Simulation summary

Br6 Cs2 Na1 Sc1 (Fm-3m) (in the unit cell of Cs2NaScI6) was studied in GGA-PBEsol, where its relative permittivity ε_r (electronic contribution, averaged over directions) equals 2.907, its directionally averaged long-wavelength refractive index equals 1.705 and its signed birefringence (n_ε − n_ω) equals 0.000. Al2 As2 Bi1 In2 Sb1 (Pmm2) was studied in LDA, where its atomic volume equals 28 Å³ per atom. Within HSE06, rhombohedral perovskite lanthanum aluminate (in the unit cell of DyAlO3) is found to have a calculated E_g^dir of 5.414 eV. Experimentally, unstrained LaAlO3 (R-3c) has a band gap of 5.6 eV (single crystal, optical measurement). InGaNSb (P3m1) (-3% biaxial strain in the (0001) plane) was studied in LAK (remark: doubtful), where its ⟨v_F⟩ equals 5.252 10⁵ m/s. Within PET-OMAD-S+D3(BJ) (machine-learned potential), Ge1 N4 Si2 (Pm) (-3% uniaxial strain parallel to [001]) is found to have an atomic volume of 11 Å³ per atom. Within MACE-MPA-0 (machine-learned potential), RbTiOSe (Pmm2) is found to have an atomic volume of 27 Å³ per atom. ordered Si0.5Ge0.5 (R-3m) ((11-20) plane strained biaxially by -1%) was studied in Tersoff (force field), where its lowest ω_opt(Γ) (< 0 if imaginary) equals 123.5 1/cm. Within GGA-PBEsol, ordered Rb0.5Li0.5F (C2/c) (+2% uniaxial strain parallel to [100]) is found to have an effective mass of electrons of 0.54 mₑ. Within GGA-PBE, Pt3 S8 V1 (P2/m) (remark: doubtful: it includes the strain energy of another functional's geometry) is found to have a heat of formation of -0.4 eV atom⁻¹. Within GGA-PBE, ordered Hf0.25Ti0.75O2 (P-4m2) is found to have a heat of formation of -3.0 eV atom⁻¹. CoAl3 (Pm-3m) (-1.5% uniaxial strain along [111]) was studied in r²SCAN (remark: doubtful), where its ⟨v_F⟩ equals 5.815 10⁵ m/s. Ba2 O9 Sr1 Ti3 (P4/mmm) (uniaxially strained by -4.5% along [100], zero transverse strain) was studied in PET-OMat-S (machine-learned potential), where its total energy per atom referenced to zero strain equals 27.18 meV/atom and its uniaxial stress (tension positive) equals -16.27 GPa. Bi1 Sb1 Te3 (R3m) was studied in B3PW91, where its calculated E_g^dir equals 0.644 eV. Within AM05, ordered CdS0.6Se0.4 (Cm) is found to have a calculated bandgap of 1.0 eV. Within GGA-PBE, In7Ga (Cmmm) (+1.5% uniaxial strain along [100]) is found to have a longest In–neighbour distance in the first coordination sphere of 3.396 Å and an average transverse strain of -0.696 %. MoWN2 (P-6m2) (P-6m2 order with 8% unlike pairs) was studied in GGA-PBEsol, where its heat of formation equals -0.4 eV atom⁻¹. CdHgBr4 (P-4m2) (+2% biaxial strain in the (001) plane) was studied in PBE+D3(BJ), where its calculated E_g^dir equals 1.648 eV. Within GGA-PBE, C12 Hg1 Li1 (P6/mmm) is found to have a cell parameter a of 4.297 Å, a D_calc of 3.011 g/cm3 and an average nearest-neighbor distance of 1.705 Å. Within LDA, Ge3 O4 Se2 (C2) is found to have an effective mass of electrons of 0.30 mₑ. Within GGA-PBE, MgCu2HfTe4 (I-4) is found to have an atomic volume of 30 Å³ per atom. Within AM05, cubic germanium telluride (Fm-3m) ((001) plane strained biaxially by +1.5%) is found to have a calculated bandgap of 0.2 eV. When unstrained GeTe (amorphous) is measured, the optical gap is 0.7 eV (298 K, Tauc extrapolation, optical absorption). Within GGA-PBE, Ba2 Cd1 Ge1 O5 (Pmm2) (at 12 gigapascals) is found to have a density of states within about 0.2 eV of the Fermi energy of 0.157 states/eV per atom. Within GGA-PBE, Al1 In2 N4 Y1 (P3m1) ((0001) plane strained biaxially by +1.5%) is found to have a relative change in the (0001) interplanar spacing of -1.295 %. ordered Sr0.5Ca0.5TiO3 (Cmcm) was studied in GGA-PBE, where its atomic volume equals 12 Å³ per atom. Within GFN1-xTB (tight binding), ordered NbW0.5Mo0.5Se4 (Pmm2) ((010) plane strained biaxially by -1%) is found to have a density of states within about 0.4 eV of the Fermi energy of 0.603 states/eV per atom, a total energy per atom referenced to zero strain of 1.418 meV/atom and a mean in-plane stress σ_∥ (positive = tensile) of -1.302 GPa. F1 Na1 Nb4 O5 (P4/mmm) ((001) plane strained biaxially by -2%) was studied in WC, where its density of states within about 0.4 eV of the Fermi energy equals 0.244 states/eV per atom. TiRuO3 (R3c) (at 5 GPa) was studied in r²SCAN, where its calculated bandgap equals 0.6 eV. Ge3 Si2 Sn1 (Imm2) (-2% uniaxial strain parallel to [010]) was studied in LDA, where its longest Si–neighbour distance in the first coordination sphere equals 2.408 Å and its average transverse strain equals 0.425 %. pseudocubic cadmium indium selenide (-2.4% uniaxial strain parallel to [100]) was studied in revTPSS, where its calculated bandgap equals 1.1 eV. Measurements on unstrained CdIn2Se4 (P-42m) find a band gap of 1.55 eV (photocurrent spectral response in a photoelectrochemical cell). Co1 Ni2 Pd3 (Amm2) ((001) plane strained biaxially by +3%) was studied in GGA-PBE, where its atomic volume equals 14 Å³ per atom. calcium iron hydride (Ca2FeH6) (Fm-3m) (in the unit cell of Ca2OsH6) was studied in GW (G0W0 from PBE), where its calculated bandgap equals 2.6 eV. ordered Mg0.5Cd0.5Te (R3m) was studied in HSE06@PBE, where its calculated bandgap equals 2.1 eV.